DFT results

CoC4H2O4·3H2O (P-1) by r2SCAN+rVV10 (remark: the magnetic order is undecided) -> largest atomic magnetic moment 2.60 Bohr magnetons, saturation magnetization 0.19 T, E(lowest non-FM order) − E(FM) 0.0 meV per magnetic atom
perovskite LuNiO3 (No. 62) by DFT-r2SCAN -> largest atomic magnetic moment 1.33 Bohr magnetons, saturation magnetization 0.23 T, E(lowest non-FM order) − E(FM) 12 meV per magnetic atom; vs measured: ordered moment 1.4 μB (for Ni, the larger of two Ni sites' moments, at 2 K, by neutron diffraction, on a powder)
Eu-Ga compound Eu3Ga5 (No. 63) by DFT-r2SCAN -> largest atomic magnetic moment 6.87 Bohr magnetons, saturation magnetization 0.00 T, spin polarization ratio at the Fermi energy (absolute value) 0.00 %, E(lowest non-FM order) − E(FM) -7 meV per magnetic atom
Co-Zn compound Co8Zn (No. 139) by DFT-r2SCAN -> largest atomic magnetic moment 1.91 Bohr magnetons, saturation magnetization 1.67 T, spin polarization ratio at the Fermi energy (absolute value) 61 %, E(lowest non-FM order) − E(FM) 190 meV per magnetic atom
barium nickel tantalum oxide Ba3NiTa2O9 (No. 164) by DFT-HSE06 (remark: the magnetic order is undecided) -> largest atomic magnetic moment 1.75 Bohr magnetons, saturation magnetization 0.00 T, E(lowest non-FM order) − E(FM) -1 meV per magnetic atom
Fe5GaAl4 (P4/mmm) by DFT-r2SCAN -> largest atomic magnetic moment 2.53 Bohr magnetons, saturation magnetization 0.00 T, spin polarization ratio at the Fermi energy (absolute value) 0.00 %, E(lowest non-FM order) − E(FM) -119 meV per magnetic atom
V4O5F7 (P1) by r2SCAN+U (remark: the magnetic order is undecided) -> largest atomic magnetic moment 0.77 Bohr magnetons, saturation magnetization 0.18 T, E(lowest non-FM order) − E(FM) 0.0 meV per magnetic atom
La2Ir2O7 (Fd-3m) by DFT-r2SCAN (remark: the magnetic order is undecided) -> largest atomic magnetic moment 0.37 Bohr magnetons, saturation magnetization 0.10 T, spin polarization ratio at the Fermi energy (absolute value) 42 %
Mn-Fe compound Mn3Fe2 (No. 166) by DFT-r2SCAN (remark: the magnetic order is undecided) -> largest atomic magnetic moment 3.60 Bohr magnetons, saturation magnetization 0.00 T, spin polarization ratio at the Fermi energy (absolute value) 0.00 %, E(lowest non-FM order) − E(FM) -49 meV per magnetic atom
Ti-Nb-Mo compound Ti2NbMo2 (No. 166) by DFT-r2SCAN (remark: the magnetic order is undecided) -> largest atomic magnetic moment 0.13 Bohr magnetons, saturation magnetization 0.04 T, spin polarization ratio at the Fermi energy (absolute value) 2 %, E(lowest non-FM order) − E(FM) 1 meV per magnetic atom
silver lead fluoride AgPbF6 (No. 2) by r2SCANh -> largest atomic magnetic moment 0.64 Bohr magnetons, saturation magnetization 0.00 T, E(lowest non-FM order) − E(FM) -3 meV per magnetic atom
Zr5CrSb2 (I4/mcm) by DFT-r2SCAN -> largest atomic magnetic moment 2.84 Bohr magnetons, saturation magnetization 0.00 T, spin polarization ratio at the Fermi energy (absolute value) 0.00 %, E(lowest non-FM order) − E(FM) -79 meV per magnetic atom